## WMo3Ru4 (space group P-6m2), (11-20) surface, 5.5 Å film
DFT-HSE06 results
calculated band gap E_g: 0.00 eV

## (11-20)-oriented AuYO2 surface (space group R-3m, #166), 12.4 Å thick film
DFT-HSE06 results
calculated band gap E_g: 3.53 eV

## indium oxide (In2O3) (space group P6_3/mmc, #194)
HSEsol results
calculated band gap E_g: 2.10 eV
experiment: In2O3 (cubic bixbyite, Ia-3): band gap 2.7 eV (single crystal, photoemission)

## (110)-oriented Au4TiMg surface (space group P4/mmm, #123), 7.2 Å thick film
DFT-HSE06 results
calculated band gap E_g: 0.00 eV

## (001)-oriented Al4Si surface (space group I4/m, #87), 14.1 Å thick film
DFT-HSE06 results
calculated band gap E_g: 0.00 eV

## (010)-oriented Zr2HfN surface (space group Immm, #71), 4.4 Å thick film
DFT-HSE06 results
calculated band gap E_g: 0.00 eV

## SrNiAl2 (space group R3m), (11-20) surface, 10.5 Å film
r2SCAN+rVV10 results
calculated band gap E_g: 0.00 eV

## InGeTe3 (space group R-3), sheet, 2 layers
r2SCAN+D3(BJ) results
calculated band gap E_g: 1.15 eV